Calculated properties

crystal	symmetry	system	functional	remark	result	lab value
Fe5 Ni3	C222, orthorhombic	-	SevenNet-0 (machine-learned potential)	without LO-TO splitting	highest-frequency Γ mode without LO–TO splitting 281 1/cm	-
high-temperature clinoenstatite (MgSiO₃)	C2/c, monoclinic	-	PBEsol	-	cell volume per atom 10.8 Å³/atom	MgSiO3 (Pbca): volume 10.42 Å³/atom (diffraction)
In1 Pd1 Sc2	F4̄3m, cubic	-	MACE-MPA-0 (machine-learned potential)	-	cell volume per atom 19.5 Å³/atom	-
Al1 F4 Tl1	I4/mcm, tetragonal	-	HSE06	-	theoretical band gap 5.50 eV	-
Al7 As6 P1	Imm2, orthorhombic	ε_biax = +1% in the (001) plane	LDA	doubtful: it includes the strain energy of another functional's geometry	E_strained − E_unstrained 6.290 meV atom⁻¹	-
O14 P4 Sr1 V2	P1̄, triclinic	-	PBE+U	-	maximum atom-resolved spin moment 1.910 Bohr magnetons	-
Co9 Fe1	Amm2, orthorhombic	-	PBE	-	cell volume per atom 11.0 Å³/atom	-
4H-Ge	P6₃/mmc, hexagonal	ε_biax = +0.75% in the (101̄0) plane	Tersoff (force field)	-	lowest Γ-point phonon frequency excluding acoustic modes (imaginary reported as negative) 75.17 1/cm	-
PtCoGeSi	Pmc21	-	PBEsol	-	formation energy -0.54 eV per atom	-
Cu2 In1 O4 Sc1	C2/m, monoclinic	+1.5% [001] uniaxial strain, lateral dimensions fixed	GLLB-SC	-	effective mass of electrons 0.52 mₑ	-
Ga1 Ta3	Cmmm, orthorhombic	at the lattice parameters of V₃Ga	revPBE	-	electronic DOS in a window of about ±0.2 eV centered on the Fermi energy 0.674 states/eV per atom; average electron speed at the Fermi level 5.676 10⁵ m/s	-
Nb1 O5 Ta1	Pm, monoclinic	uniaxially strained by +1% along [100]	HSE06@PBE	-	theoretical lowest direct band-gap energy E_dir 4.373 eV	-
Ga1 N4 Sc3	Cm, monoclinic	-	PBE	-	⟨d⟩ from the Sc site to its 4 NNs 2.144 Å	-
Ge1 Ni4 Si3	R3, rhombohedral	-	PBE	-	cell volume per atom 12.0 Å³/atom	-
MgTaNbO6	P-421m	+3% biaxial strain in the (100) plane	HSE06	-	theoretical lowest direct band-gap energy E_dir 3.799 eV	-
Mo1 Se2 Te2 W1	P6̄m2, hexagonal	ε_biax = +2.4% in the (0001) plane	r²SCAN+rVV10	-	theoretical lowest direct band-gap energy E_dir 0.645 eV	-
S4 Sn1 Zr1	Imma, orthorhombic	-	MACE-MPA-0 (machine-learned potential)	-	lowest Γ-point phonon frequency excluding acoustic modes (imaginary reported as negative) 50.44 1/cm	-
Ca1 Cl1 H1	P4/nmm, tetragonal	at the lattice parameters of SrHCl	PBE	-	εs 38.6	-
wurtzite AlN	P6₃mc, hexagonal	-	PBE	-	theoretical lowest direct band-gap energy E_dir 4.184 eV	band gap 6.2 eV (2H, direct)
Mo4 S5 Se3	P3m1, trigonal	ε_biax = -1% in the (0001) plane	HSE06@PBE	-	theoretical band gap 1.12 eV	-
Hf3 S4 Se2	-	sheet, under an in-plane biaxial strain of +1.5%	HSE06@PBE	-	theoretical band gap 2.04 eV	-
2H-SiC	-	initially wurtzite	vdW-DF-cx	-	theoretical band gap 2.22 eV	band gap 3.2 eV (2H)
Si1 Sn1	Imm2, orthorhombic	uniaxially strained by +1% along [100]	PET-OMat-S (machine-learned potential)	-	cell volume per atom 28.0 Å³/atom	-
L11 PtCu	R-3m	+1% uniaxial strain along [0001]	MEAM (force field)	-	E_strained − E_unstrained 0.556 meV atom⁻¹; uniaxial stress (tension positive) 1.295 GPa	-